| Crystal | Symmetry | System | Method | Remark | Result | experiment |
|---|---|---|---|---|---|---|
| Li2H2SbCl | Pm | under 2.5 GPa pressure | PBEsol | - | volume 15 Å³/atom | - |
| HfZr3Se8 | P-3m1 | +1.6% biaxial strain in the (0001) plane, other dimensions held | GFN1-xTB (tight binding) | doubtful: it relaxed to a cell whose proportions differ from the given one's by over 8% | strain-induced change in total energy 4.314 meV atom⁻¹; half-trace of the in-plane stress tensor (compression negative) 1.679 GPa | - |
| In2GaPAs2 | Imm2 | - | PW91 | doubtful: it includes the strain energy of another functional's geometry | heat of formation -0.3 eV per atom | - |
| CSi9 | I-4 | - | LDA | - | calculated direct band gap 1.034 eV | - |
| β-Co | - | - | PET-OMat-S (machine-learned potential) | - | volume 11 Å³/atom | volume = 11.17 Å³/atom (diffraction) |
| NbSe2Br2 | C2/m | (001) in-plane biaxial strain of +1.2% | PBE+D3(BJ) | doubtful | electron band mass 0.56 mₑ | - |
| Sc3NbN4 | Pm-3m | - | PET-OMAD-S (machine-learned potential) | - | volume 11 Å³/atom | - |
| LaInO3 | R-3c | -1% uniaxial strain along [0001] | MACE-MPA-0 (machine-learned potential) | - | volume 14 Å³/atom | unstrained LaInO3 (Pnma): volume = 13.97 Å³/atom (295 K, diffraction) |